DFT results

Calculations on TiNbN in P4/nmm with hybrid DFT (HSE06) yield a volume of 13 Å³/atom.

With SevenNet-l3i5 (machine-learned potential), we obtain for SrMg2 in No. 227 a volume of 31 Å³/atom. In experiments on SrMg2 (P63/mmc), the volume is 31.40 Å³/atom (diffraction).

With HSE12s, we obtain for SnGe5C2 in Cmm2 (at 4 GPa) a volume of 17 Å³/atom.

With DFT-PBEsol, we obtain for Pb3Pt3ScLu2Li3 in No. 44 a volume of 18 Å³/atom.

Calculations on ScP2 in P6/mmm with DFT (r2SCAN) yield a volume of 17 Å³/atom.

With AM05, we obtain for Al2Pt2Rh in No. 164 a volume of 15 Å³/atom.

With DFT (r2SCAN), we obtain for Si3P4 in No. 227 a volume of 17 Å³/atom.

With hybrid DFT (HSE06), we obtain for CrVMoWC2 in No. 99 a volume of 11 Å³/atom.

With r²SCAN+rVV10+SOC, we obtain for PtPdBr6 in No. 148 a volume of 25 Å³/atom.

Calculations on Ni3CoMn2Sc2 in No. 69 with hybrid DFT (HSE06) yield a volume of 14 Å³/atom.

Calculations on stannite HgCu2SiTe4 in No. 121 (under biaxial strain of +1% in the (110) plane) with hybrid DFT (HSE06) yield a volume of 29 Å³/atom.

Calculations on Hg2Te2Se3S in Cm (-1.5% biaxial strain in the (001) plane) with rVV10 yield a volume of 28 Å³/atom.

With hybrid DFT (HSE06), we obtain for InLiCs2Cl6 in No. 164 a volume of 30 Å³/atom. Experimentally, InLiCs2Cl6 (R-3m) has a volume of 28.02 Å³/atom (diffraction).

Calculations on MgPt2La2 in No. 71 with DFT (r2SCAN) yield a volume of 24 Å³/atom.

Calculations on BaAg2SnS4 in I222 with DFT (r2SCAN) yield a volume of 25 Å³/atom. As measured, it has a volume of 24.78 Å³/atom (diffraction).

With DFT (r2SCAN), we obtain for YCaPS in No. 160 a volume of 23 Å³/atom.